Simulation summary

Q: What does r2SCAN+rVV10 give for SnGaKTe3 (Cmcm)?
A: The unsigned quadrupole coupling constant (QCC) of Ga is 21.9 MHz, the highest nuclear quadrupole resonance frequency of gallium is 11.4 MHz, the electric field gradient (EFG) V_zz at tin nuclei is 0.79 ×10²¹ V/m² and the quadrupole asymmetry parameter for tin is 0.06.

Q: What does r²SCAN give for Y2Co2Ga3 (C2/m)?
A: The average QTAIM atomic volume of Y is 16.0 Å^3, the average QTAIM atomic volume of Co is 17.3 Å^3 and the average QTAIM atomic volume of Ga is 18.7 Å^3.

Task: estimate the r2SCAN+SOC result for Ga2Se3 (P6122).
Answer: hole-band spin splitting 0.00 meV and spin splitting of the conduction band 0.00 meV

Task: estimate the r²SCAN result for Pt8La3Sr (R3m) (remark: metallic, and in good metals electrons carry most of the heat).
Answer: B/G 2.55, longitudinal acoustic velocity 3.99 km/s, S-wave velocity V_S 2.02 km/s, mean sound velocity v_m 2.27 km/s, Debye temperature θ_D 249 K and minimum lattice thermal conductivity 0.61 W/m·K

Q: What does r²SCAN give for MoAlLaO6 (P312)?
A: The Mo 4d PDOS per atom integrated over occupied states is 3.3, the occupied Mo 4d band center relative to the valence band maximum is -4.08 eV, the O 2p PDOS per atom integrated over occupied states is 4.9 and the occupied O 2p band center relative to the valence band maximum is -1.97 eV.

Q: What does r2SCAN+rVV10 give for Rb2Zn5Sb4 (Cmcm)?
A: The D(E_F) is 0.021 per eV per atom.

Task: estimate the r2SCAN+rVV10 result for Sn2TlKBr6 (R3).
Answer: K 3p PDOS per atom integrated over occupied states 6.0, occupied K 3p band center relative to the valence band maximum -13.01 eV, Tl 6s PDOS per atom integrated over occupied states 2.0, occupied Tl 6s band center relative to the valence band maximum -4.06 eV, Tl 6p PDOS per atom integrated over occupied states 0.8 and Sn 5s PDOS per atom integrated over occupied states 1.9

Q: What does r²SCAN give for spinel Co2CuSe4?
A: The ω_p is 2.68 eV, the rms band velocity at the Fermi level is 3.20 ×10⁵ m/s and the product of resistivity and mean free path is 23.1 ×10⁻¹⁶ Ω m².

Task: estimate the r²SCAN result for Zn4Ag2Ca3 (C2/m).
Answer: wavelength of the dip in reflectivity 530 nm and reflectance at the dip minimum 68 %

Q: What does r²SCAN give for PbMg2 (Fm-3m)?
A: The mean atomic volume is 26.6 Å^3/atom.
In the lab, it shows a volume of 26.62 Å³/atom (diffraction).

Q: What does r²SCAN give for Y6GaSi2 (Immm) (remark: metallic, and in good metals electrons carry most of the heat)?
A: The B/G is 1.56, the longitudinal acoustic velocity is 4.97 km/s, the S-wave velocity V_S is 2.92 km/s, the mean sound velocity v_m is 3.24 km/s, the Debye temperature θ_D is 326 K and the minimum lattice thermal conductivity is 0.69 W/m·K.

Task: estimate the r²SCAN result for PdCs2ClF3 (Amm2).
Answer: energy separation ΔE to the next valence band 0.12 eV